Calculated properties

DFT (r2SCAN) run on Fe3In (No. 194), (0001) surface, 8.4 Å film finished: net magnetic moment = 2.1 μB per atom
DFT (r2SCAN) run on CmPd3 (Pm-3m), (111) surface, 7.1 Å film (remark: not the ground state) finished: net magnetic moment = 1.8 μB per atom
TM run on Cs2Fe4Sb3P (No. 38) finished: net magnetic moment = 0.4 μB per atom
DFT (r2SCAN) run on TiTaFeCo (No. 216), (110) surface, 8.4 Å film (remark: doubtful) finished: net magnetic moment = 0.3 μB per atom
DFT (PBEsol) run on Ni6CoCu2In6 (No. 148) finished: net magnetic moment = 0.2 μB per atom
BLYP run on Fe5PtPdNi3 (No. 38), (010) surface, 3.6 Å film finished: net magnetic moment = 1.8 μB per atom
DFT-LDA run on CrNi5 (No. 189), (10-10) surface, 14.7 Å film finished: net magnetic moment = 0.1 μB per atom
HISS run on Fe2Zr3Si4 (No. 12), (010) surface, 7.8 Å film finished: net magnetic moment = 0.5 μB per atom
r²SCAN+rVV10 run on WCo5Pt6 (No. 65), (010) surface, 11.3 Å film finished: net magnetic moment = 0.8 μB per atom
rVV10+SOC run on orthorhombic CuGeO3, isolated sheet, 1 layer (remark: not the ground state; doubtful) finished: net magnetic moment = 0.0 μB per atom
DFT (PBEsol) run on Fe3Ge (No. 221), (311) surface, 4.3 Å film (remark: doubtful: the cells may differ in a second way, such as a distortion that only some of them made, so their differences needn't come from the stated change) finished: net magnetic moment = 1.8 μB per atom
HSE12s run on CoPt3 (R-3m) finished: net magnetic moment = 0.8 μB per atom [measured: Co0.25Pt0.75 (Pm-3m): saturation moment per atom 0.7 μB]
hybrid DFT (HSE06) run on Rh3CoGa4 (No. 123), (110) surface, 10.5 Å film finished: net magnetic moment = 0.1 μB per atom
hybrid DFT (HSE06) run on Sc4Ru3Fe (I4/mmm), (100) surface, 6.7 Å film (remark: doubtful) finished: net magnetic moment = 0.6 μB per atom
DFT (r2SCAN) run on VGaO3 (No. 194), (10-10) surface, 5.5 Å film finished: net magnetic moment = 0.4 μB per atom
DFT (r2SCAN) run on Mn6Ge2P (No. 189), (10-10) surface, 5.5 Å film finished: net magnetic moment = 2.3 μB per atom